DFT results

rev-vdW-DF2 predicts that bcc In has a density of states within about 0.2 eV of the Fermi energy of 0.469 states/eV per atom, an elastic stiffness c11 of 35.77 GPa, an elastic stiffness c12 of 35.79 GPa and an elastic stiffness c44 of 9.97 GPa.
DFT-PBE predicts that TaAl [R-3m] has a density of states within about 0.2 eV of the Fermi energy of 0.634 states/eV per atom and an average Fermi velocity of 4.724 10⁵ m/s.
r2SCAN+rVV10 gives CdPbSe2 [P4mm] (at p = 2 GPa) a density of states within about 0.2 eV of the Fermi energy of 0.124 states/eV per atom.
SCAN gives Ni2In3 [P-3m1] a density of states within about 0.2 eV of the Fermi energy of 0.306 states/eV per atom.
revTPSS predicts that Pt3CoGeSi3 [Pm] (on the lattice of Pt3PdGeSi3) has a density of states within about 0.2 eV of the Fermi energy of 0.311 states/eV per atom.
DFT (LDA) gives Li2ScTa [Pmm2] a density of states within about 0.2 eV of the Fermi energy of 0.774 states/eV per atom and an average Fermi velocity of 3.128 10⁵ m/s.
PBEsol+U predicts that ScZnTl [P6_3/mmc] has a density of states within about 0.2 eV of the Fermi energy of 0.718 states/eV per atom.
DFT-PBEsol predicts that Sr2HfRuO6 [I4/m] (+0.8% uniaxial strain parallel to [100]) has a density of states within about 0.2 eV of the Fermi energy of 0.269 states/eV per atom, a spin polarisation near the Fermi level of -92.09 %, a largest local magnetic moment (spin contribution) of 1.382 μ_B, a strain-induced change in total energy of 0.444 meV atom⁻¹ and a σ_uniaxial (tensile > 0) of 1.618 GPa.
DFT (LDA) gives Y2AlSi2 [Immm] (+3% uniaxial strain parallel to [010]) a density of states within about 0.2 eV of the Fermi energy of 0.490 states/eV per atom.
rVV10 predicts that Pt2Si3C3Sn2 [P3m1] has a density of states within about 0.2 eV of the Fermi energy of 0.286 states/eV per atom.
WC gives CoPt2NiSi4 [Pm] (-3% uniaxial strain parallel to [001]) a density of states within about 0.2 eV of the Fermi energy of 0.259 states/eV per atom.
DFT-PBE predicts that Ti2Ni2GeSi3 [Pm] (-2% uniaxial strain along [100]) has a density of states within about 0.2 eV of the Fermi energy of 0.624 states/eV per atom, a strain-induced change in total energy of 2.957 meV atom⁻¹ and a σ_uniaxial (tensile > 0) of -3.114 GPa.
DFT (r2SCAN) gives HgTiNSb [P3m1] (at 8 GPa) (remark: doubtful) a density of states within about 0.2 eV of the Fermi energy of 0.093 states/eV per atom.
DFT-PBE gives Au2In [P6_3/mmc] (constrained to the Cu2In lattice) a density of states within about 0.2 eV of the Fermi energy of 0.147 states/eV per atom.
r2SCAN+rVV10 gives NbTi3C2Si2 [Pmm2] ((010) biaxial strain, ε∥ = +1%, ε⊥ = 0) a density of states within about 0.2 eV of the Fermi energy of 0.614 states/eV per atom.
DFT-PBEsol gives LaNbC2 [P4/mmm] (constrained to the ScNbC2 lattice) a density of states within about 0.2 eV of the Fermi energy of 0.279 states/eV per atom and an average Fermi velocity of 5.388 10⁵ m/s.
RPBE predicts that Co3PtSi4 [R3] (strained +1.2% in shear between [0001] and [1-100]) has a density of states within about 0.2 eV of the Fermi energy of 0.431 states/eV per atom.
PBE+rVV10L predicts that rutile VO2 [P4_2/mnm] has a density of states within about 0.2 eV of the Fermi energy of 0.489 states/eV per atom, a spin polarisation near the Fermi level of 90.63 % and a largest local magnetic moment (spin contribution) of 1.032 μ_B.
PW91 predicts that Ti [P6/mmm] has a density of states within about 0.2 eV of the Fermi energy of 0.997 states/eV per atom.
DFT-PBEsol predicts that HfZr4N5 [I4/m] has a density of states within about 0.2 eV of the Fermi energy of 0.339 states/eV per atom.
WC gives Na2OsBr6 [Fm-3m] a density of states within about 0.2 eV of the Fermi energy of 0.493 states/eV per atom, a spin polarisation near the Fermi level of -83.76 % and a largest local magnetic moment (spin contribution) of 1.147 μ_B.
DFT-PBEsol predicts that BaYAs [I4/mmm] (under biaxial strain of +2% in the (110) plane) has a density of states within about 0.2 eV of the Fermi energy of 1.065 states/eV per atom.
DFT (r2SCAN) predicts that Pb2TiBiO6 [Fm-3m] has a density of states within about 0.2 eV of the Fermi energy of 0.193 states/eV per atom.
DFT-PBE predicts that MgCNi3 [Pm-3m] has a density of states within about 0.2 eV of the Fermi energy of 0.877 states/eV per atom, a direction-averaged Drude plasma frequency of 3.280 eV and an orientationally averaged ρλ figure of merit of 11.56 10⁻¹⁶ Ω m². Experimentally, it has a plasma energy of 2.11 eV (polycrystal, 300 K, Drude-Lorentz fit to infrared conductivity).